Simulation summary

BLYP predicts that rhombohedral NaSn2As2 (R-3m) ((0001) in-plane biaxial strain of +0.5%) has a N(E) within ~0.2 eV of EF of 0.376 states/eV per atom, a strain energy of 0.340 meV per atom and an avg. in-plane stress (+ = tension) of 0.350 GPa.
GGA-PBE predicts that orthorhombic Cd5Se3Te2 (Imm2) ([100]–[001] shear strain: +2.25%) has a calculated direct band gap of 0.249 eV. Measurements on CdSe0.6Te0.4 (hexagonal, P63mc) find a band gap of 1.55 eV (film, optical absorption).
MACE-MPA-0 (machine-learned potential) predicts that Mn2Fe2Co10NiPd (I4/mmm) has a mean atomic volume of 11.6 Å³ per atom.
GGA-PBE predicts that monoclinic Mg2YVO6 (Cc) has a mean atomic volume of 12.7 Å³ per atom.
GGA-PBEsol predicts that trigonal KNiS6I (P312) has a formation energy of 0.08 eV/atom.
GGA-PBE gives orthorhombic titanium monosilicide (Cmmm) (ε = -2.4% along [001], all other strain components zero) (remark: without LO-TO splitting) a highest Γ-point phonon frequency of 378 cm^-1.
HSE06@PBE predicts that trigonal W2SSe3 (P-3m1) has a calculated E_gap of 1.02 eV.
PBE+D3(BJ) gives SbAlSe2Te (R3m) (on the lattice of SbScSe2Te) a ⟨dNN⟩ of 2.746 angstrom and an average of the 6 shortest interatomic distances from the Al site of 2.737 angstrom.
MACE-MPA-0 (machine-learned potential) gives monoclinic HfTaTiVSi8 (Cm) a mean atomic volume of 14.6 Å³ per atom.
GGA-PBE gives a two-dimensional structure of cupric chloride (remark: doubtful) a N(E) within ~0.2 eV of EF of 1.022 states/eV per atom.
SCAN gives trigonal TaReSe3Te (P3m1) (at a pressure of 3 GPa) a N(E) within ~0.2 eV of EF of 0.568 states/eV per atom.
LAK gives orthorhombic Cs2CoSiO4 (Cmc21) (treated as non-magnetic) a calculated E_gap of 0.00 eV.